Simulation summary

AlV3O9 (space group C2/c) by r²SCAN => formation energy from the elements -2.65 eV atom⁻¹
A-site-ordered perovskite SrCu3Sn4O12 by r2SCAN+U => largest atomic magnetic moment 0.70 Bohr magnetons, magnetization 0.15 T, E(lowest non-FM order) − E(FM) 1 meV per magnetic atom
calcium ferrite-type CaAl2O4, (101) facet by r²SCAN => γ_surf 1.71 J m-2
(SeOF3)(PF6) (space group Pnma) by HSE06+D3 => formation energy from the elements -1.95 eV atom⁻¹
Mg2GeO4 (space group P-3m1) by AFQMC on cohesion (with the RPA's size correction) => auxiliary-field QMC cohesive energy E_coh 5.161 eV atom⁻¹, correlation fraction of the cohesive energy (E_coh^corr/E_coh) 35 %
tantalum vanadium oxide (TaVO4) (space group I41md) by r²SCAN => bulk modulus B 232 GPa
CoGa2 (space group I4/mcm) by r2SCAN+rVV10 => ρ 7.92 g/cc, decomposition energy ΔEd (compound minus competing phases) 86 meV per atom, crystal binding energy relative to isolated atoms 3.79 eV atom⁻¹, density of states at the Fermi energy 0.34 per eV per atom
AlN (aluminum nitride) (space group F-43m), (331) facet by r²SCAN (remark: may be polar) => γ_surf 3.30 J m-2
xanthiosite (nickel(II) arsenate) (space group P21/c) by r2SCAN+U => bulk modulus B 135 GPa
manganese cobalt silicide (Mn3Co4Si) (space group I4/mmm) by r²SCAN => cell volume per atom 11.2 A^3/atom
Cs4SiS4 (space group P42/nmc) by r²SCAN => cell volume per atom 36.1 A^3/atom
Sr2AuIn5 intermetallic (space group Cmcm), (150) facet by r²SCAN => γ_surf 0.65 J m-2
Ti2TlC MAX phase by the RPA on formation and cohesion (on r2SCAN's orbitals) => E_coh (RPA) 5.26 eV atom⁻¹
iron gallium silicide (FeGaSi) (space group Fddd) by r²SCAN => cell volume per atom 13.3 A^3/atom
Ag2CdSiS4 (space group Pmn21) by r2SCAN+rVV10 => elastic shear modulus 15 GPa, Young's modulus 42 GPa
Cs2CoF6 (cesium hexafluorocobaltate(IV)) (space group Fm-3m) by r²SCAN => cell volume per atom 19.3 A^3/atom [experiment: volume = 19.68 Å³/atom (diffraction)]
CoCrO4 (cobalt(II) chromate) (space group Cmcm) by r2SCAN+U => bulk modulus B 79 GPa
NaReO4 (sodium perrhenate) (space group P21/c) by r2SCAN+rVV10 => cell volume per atom 15.0 A^3/atom
ErNiO3 (erbium nickelate) (space group Pnma) by r²SCAN => formation energy from the elements -2.58 eV atom⁻¹
Fe3Ir (space group P-6m2) by PBEsol+DMFT at 600 K with a fixed double counting, paramagnetic => calculated paramagnetic-phase band gap from dynamical mean-field theory 0.0 eV, DMFT mass renormalization 3.13, linear specific-heat coefficient γ (DMFT, per f.u.) 46.5 mJ/(mol K²), largest single-axis instantaneous local moment from dynamical mean-field theory 2.41 Bohr magnetons, maximum single-axis long-lived local moment of the paramagnetic phase from DMFT 1.70 Bohr magnetons
hafnium tantalum germanide (Hf2TaGe2) (space group P4/mbm), (221) facet by r²SCAN => work function 4.06 eV
NaSrP (space group F-43m) by r²SCAN => magnetic moment per atom 0.00 μB per atom
barium iron oxide (Ba3Fe2O6) (space group P21/c) by HSE => cell volume per atom 18.9 A^3/atom
RbTl2Bi intermetallic (space group Fm-3m) by r2SCAN+rVV10 => bulk modulus B 27 GPa
YAG (Y3Al5O12) (space group Ia-3d) by G0W0 from r2SCAN, before the exciton => calculated G0W0 band gap without excitonic effects 7.44 eV
Sc4Ir7Ge6 (space group Im-3m) by the RPA on a reaction (on r2SCAN's orbitals) => energy released by reactive uptake of N2 in the random-phase approximation 2.63 eV per molecule
yttrium aluminum oxide (Y3AlO6) (space group Cmc21) by r²SCAN => bulk modulus B 152 GPa
Fe4Ni3 intermetallic (space group I4/mmm) by r²SCAN => elastic shear modulus 61 GPa, Young's modulus 165 GPa
Ni4V6O15 (space group C2/c) by r²SCAN => largest atomic magnetic moment 1.53 Bohr magnetons, magnetization 0.00 T, E(lowest non-FM order) − E(FM) -56 meV per magnetic atom
AlPO4 (aluminium phosphate) (space group P21) by HSE => calculated energy band gap 7.44 eV [experiment: AlPO4 (phase not stated): optical gap = 8.1 eV]
H6SiC3ONF5 (space group Pnma) by diffusion Monte Carlo on cohesion (with LDA's fixed nodes, against r2SCAN) => ΔE_coh (DMC − DFT) 0.00 eV atom⁻¹
CuS2 (copper disulfide) (space group Pa-3) by r²SCAN => bulk modulus B 87 GPa [experiment: bulk modulus = 99 GPa (powder, synchrotron X-ray diffraction in a diamond anvil cell to 29.6 GPa)]